First-principles data

## monoclinic AlGa7P7Sb (No. 8)
SevenNet-0 (machine-learned potential) results
compression modulus: 71 GPa

## trigonal lutetium(III) fluoride (No. 164), (11-20) slab, 7.7 Å thick layer
r2SCAN meta-GGA results
E_vac − E_VBM: 9.22 eV

## tetragonal ScNbSi4 (No. 139), neutral C in an interstitial position, supercell of 24 atoms
DFT (PBEsol) results
density of states within about 0.4 eV of the Fermi energy: 0.456 states/eV per atom

## trigonal InGaAlN3 (No. 156), neutral In vacancy (site 2 of 2), supercell of 36 atoms
DFT-LDA results
remark: doubtful: the moment doesn't fit the electron count, so bands are partly filled on this k-mesh
total spin magnetic moment of the cell: 2.066 μ_B
maximum local spin moment: 0.741 μ_B

## LaFeSi, slab model of the (100) surface, ca. 8 Å thick, in the ordered crystal's own setting, outermost La sites occupied by Ce
DFT (PBEsol) results
remark: doubtful
density of states within about 0.2 eV of the Fermi energy: 1.059 states/eV per atom

## trigonal TiSnSi2O8 (No. 156)
SevenNet-l3i5 (machine-learned potential) results
volume: 21.8 Å³ per atom

## GaAlP2 (R3m)
DFT (PBEsol) results
volume: 20.3 Å³ per atom

## RhCu (P-6m2)
DFT (PBE) results
remark: without LO-TO splitting
ω_max(Γ): 247 cm^-1

## rock-salt indium mononitride (No. 225)
r2SCAN meta-GGA results
volume: 12.7 Å³ per atom
measured: InN (P63mc): volume = 15.39 Å³/atom (diffraction)

## tetragonal CdPbO2 (No. 99), 2D form, 4-layer
PBE0@PBE results
calculated minimum direct band gap: 3.611 eV

## In2PBr (Pmn21)
DFT (PBEsol) results
heat of formation: -0.25 eV/atom

## orthorhombic PtPdSi2 (No. 31)
PET-OMat-S (machine-learned potential) results
min. optical phonon freq. at Γ (imag. as negative): 45.05 cm^-1

## SiO2 (Imma), neutral O vacancy (site 1 of 3), 36-atom cell
DFT (PBE) results
average outward breathing displacement of the defect's nearest neighbours: -0.352 angstrom
maximum host-atom displacement: 0.352 angstrom

## CeMg2Si2-type BaPd2As2, neutral H in an interstitial position, pure-element reservoirs, 30-atom supercell
DFT (PBE) results
E_form: 0.07 eV

## MgSn3O4 (Amm2)
PBEsol+D3 results
conduction-band effective mass: 0.29 m₀

## In3GaSe2S2 (Pm), Cd substituting for Ga, 1 in 4
PBE+D3(BJ) results
calculated largest Eg near the Fermi energy: 1.274 eV
calculated energy of the lowest unoccupied state relative to the highest occupied state: 0.066 eV